First-principles data

When gallium nitride (GaN) (P42/mnm) is calculated with HSEsol, the computed lowest direct bandgap is 3.119 eV. In experiments on GaN (2H, P63mc), the band gap is 3.39 eV (direct).
We ran HSE on Cu3Rh (Immm) and found that its computed energy band gap is 0.00 eV.
We ran r²SCAN on Sc2NiAl (P4/mmm) (at the lattice parameters of Sc2NiIn) and found that its min. optical phonon freq. at Γ (imag. as negative) is 120.3 cm-1.
When Pb2Fe2OS2F2 (I4/mmm) (at a pressure of 2 GPa) is calculated with PBEsol+DMFT, the largest persistent d-electron local moment in the paramagnet is 3.767 μ_B and the maximum instantaneous local moment of a d shell is 3.802 μ_B.
We ran HISS on HfW3B4 (Pmm2) and found that its electronic DOS in a window of about ±0.2 eV centered on the Fermi energy is 0.251 states/eV per atom.
When LaTi2NiPd (I4mm) is calculated with LDA, the atomic volume is 18.3 Å³/atom.
We ran LDA on Ta2CO (P3m1) and found that its formation energy is -1.01 eV atom⁻¹.
We ran LDA (VWN) on Cd2SeS (P-4m2) (remark: doubtful: it includes the strain energy of another functional's geometry) and found that its ΔE_mix vs. F-43m CdS and F-43m CdSe is 5.591 meV per atom.
When Cu2InGaSeTe3 (P1) (at a pressure of 6 GPa) is calculated with HSE, the computed energy band gap is 1.44 eV.
We ran optB88-vdW on RuIrPbO6 (P312) (at a pressure of 8 GPa) and found that its electronic DOS in a window of about ±0.2 eV centered on the Fermi energy is 0.620 states/eV per atom, its spin polarization ratio near the Fermi energy is 21.72 % and its maximum atom-resolved spin moment is 0.508 μ_B.
We ran HSE06+D3 on CBrN (Pmmn) (remark: without LO-TO splitting) and found that its highest optical phonon frequency at Γ is 2332 cm-1. When it is measured, the highest zone-centre phonon is 2190 cm⁻¹ (polycrystal, 78 K, Raman).
When 3R beta-CuCNS is calculated with WC, the formation energy is 0.20 eV atom⁻¹.